First-principles data

## Mg2Pb3SnS6 (space group P3m1)
PBEsol results
formation energy per atom: -0.8 eV/atom

## monoclinic ordered Pb2Bi2Se2.5Te2.5 (space group #6), +2.4% biaxial strain in the (001) plane
r²SCAN+rVV10 results
maximum first-shell bond length around bismuth: 3.312 Å
lattice strain perpendicular to the (001) planes: -2.776 %

## tetragonal AgAlSe2 (space group #115), +1.5% biaxial strain in the (001) plane
PBEsol results
atomic volume: 24 Å3/atom
observed: unstrained AgAlSe2 (I-42d): volume = 23.83 Å³/atom (diffraction)

## rhombohedral Sc4PdCu2Ga (space group #166)
r2SCAN results
atomic volume: 18 Å3/atom

## tetragonal CrPt4Ag3 (space group #139)
PBEsol+DMFT results
largest lasting magnetic moment of any d shell in the paramagnetic regime: 3.616 μ_B
max. d-shell μ_inst: 3.831 μ_B

## tetragonal YRhC (space group #131)
LDA results
electronic DOS in a window of about ±0.2 eV centered on the Fermi energy: 0.503 states/eV per atom

## tetragonal KScSe2 (space group #127)
SevenNet-0 (machine-learned potential) results
formation energy per atom: -1.4 eV/atom

## cubic TiRuFeAl (space group #216)
PET-OMat-S (machine-learned potential) results
atomic volume: 13 Å3/atom